r2SCAN meta-GGA gives SrIF in Pnma (remark: without LO-TO splitting) a top optical phonon of 328 cm⁻¹.
r2SCAN meta-GGA predicts that KHg2-type SrAl2 has a net moment of 0.00 μB per atom.
PBEsol, with the gap widened to HSE06's predicts that Mg3ZnO4 in Pm-3m, No. 221 (carriers: electrons) has an electronic permittivity with the gap widened to HSE06's of 3.3 and a static permittivity with the gap widened to HSE06's of 12.9.
linear response in PBEsol gives Ti3MoC4 in R-3m, No. 166 an electron-phonon coupling λ of 0.68.
r2SCAN meta-GGA predicts that Na2InO2F in Pmmn, No. 59 has a calculated band gap of 2.73 eV.
r²SCAN+rVV10 predicts that RbHgScSe3 in Cmcm, No. 63 (gap: own, wavelength: 2000, thickness: 500) has a birefringence at 2000 nm of 0.414.
r2SCAN meta-GGA gives hexagonal BaTiO3 in P63/mmc an energy of formation of -3.40 eV per atom. In experiments on BaTiO3 (P4mm), the formation enthalpy is -1659.8 kJ/mol (298 K).
r2SCAN meta-GGA predicts that GaAlF6 in Imma, No. 74 has a volume of 14.9 Å³ per atom.
r2SCAN meta-GGA predicts that Sr2ZnAlGe2 in P-6m2 has a density of 4.55 g/cm³, an energy above competing phases of 10 meV/atom, a cohesive energy of 3.32 eV/atom and a states at Fermi level of 0.31 per eV per atom.
r2SCAN meta-GGA gives hexagonal Li2O2 in P63/mmc a mean mass of the heavier carrier of 3.78 mₑ and a ratio of the heavier carrier's mean mass to the lighter one's of 4.00.
r2SCAN meta-GGA gives SmMgCuAs2 in P3m1 (remark: 4f levels left out) a calculated band gap of 0.43 eV.
r2SCAN meta-GGA gives δ-TiH2 in Fm-3m a volume of 7.1 Å³ per atom. Experimentally, TiH2 (Fm-3m) has a volume of 7.42 Å³/atom (diffraction).
HSE06 hybrid DFT predicts that Rb2Cu2GeS4 in C222, No. 21 has a calculated least direct gap of 1.96 eV.
r2SCAN meta-GGA predicts that TlPaO4 in R-3m has an electronic permittivity of 6.43, a lowest optical vibration of 77 cm⁻¹ and a highest vibration at Γ, with the longitudinal shift of 570 cm⁻¹.
r2SCAN meta-GGA predicts that MgIr3 in Imm2, No. 44 has a net moment of 0.00 μB per atom.
r²SCAN+rVV10 predicts that BaSrNCl in P2_1/m, No. 11 has a density of 4.58 g/cm³, an energy above competing phases of 10 meV/atom and a cohesive energy of 4.27 eV/atom.
DD-r²SCANH with spin-orbit coupling gives Li6Zr4S11 in P-1, No. 2 a calculated band gap of 2.06 eV.
r²SCAN, from the Fermi surface predicts that LiNb2O4 in Pmma has a mean plasma frequency of 1.92 eV.
r²SCAN+rVV10 predicts that CdZnSi2As4 in P222_1, No. 17 has a net moment of 0.00 μB per atom.
r²SCAN+rVV10 gives SiO2 in I-42d, No. 122 a volume of 14.4 Å³ per atom. In the lab, SiO2 (P3221) shows a volume of 12.54 Å³/atom (diffraction).
r2SCAN meta-GGA gives K2TaNbO6 in Pm, No. 6 a density of 5.79 g/cm³, an energy above competing phases of 2 meV/atom and a cohesive energy of 6.16 eV/atom.
rev-vdW-DF2 predicts that CaPbBr4 in P21/c has an energy of formation of -1.49 eV per atom.
a learned potential, harmonic, on a structure that the potential relaxed and DFT didn't predicts that Pd2AgH2 in I4/mmm, No. 139 has a lowest optical phonon at Γ (negative if imaginary) by a learned potential of 90 cm⁻¹, a highest phonon at Γ without the LO shift by a learned potential of 582 cm⁻¹, a lowest phonon among the waves that double the cell (negative if imaginary) by a learned potential of 52 cm⁻¹, a most imaginary phonon (negative, or 0 if there is none) by a learned potential of 0 cm⁻¹, a top of the phonon spectrum by a learned potential of 662 cm⁻¹ and a mean phonon frequency by a learned potential of 269 cm⁻¹.
r2SCAN meta-GGA predicts that ThBC in Cmcm, No. 63 has a net moment of 0.00 μB per atom.
r²SCAN+rVV10 predicts that Rb2KScBr6 in Fm-3m, No. 225 has an energy of formation of -1.97 eV per atom.
r2SCAN meta-GGA gives Pt2HfAl in P6_3/mmc, No. 194 an energy of formation of -1.23 eV per atom.
r2SCAN meta-GGA gives Cu3Ta7O19 in P6_3/m, No. 176 a volume of 11.7 Å³ per atom.
DD-r²SCANH with spin-orbit coupling gives pyrargyrite (Ag3SbS3) a calculated band gap of 1.80 eV. Measurements on Ag3SbS3 (R3c) find a band gap of 1.84 eV (pyrargyrite, powder, diffuse reflectance spectroscopy).
derived from HSE06 and from r²SCAN's bands fitted to HSE06's (with spin-orbit coupling) predicts that sulvanite-type Cu3TaSe4 in P-43m (temperature: 300, bands: hse06, carriers: electrons, doping: 19) has a calculated band gap with spin-orbit coupling of 2.49 eV. In the lab, it shows a band gap of 2.35 eV.
r²SCAN, from the optical spectrum gives K5As4 in C2/m, No. 12 a plasma energy of the free electrons of 1.23 eV.
DFT (PBE) predicts that ErGa3 in Pm-3m has a volume of 19.2 Å³ per atom. In experiments on it, the volume is 18.67 Å³/atom (diffraction).
DFT (PBEsol) predicts that LiAgB2 in R3m, No. 160 has a volume of 11.0 Å³ per atom.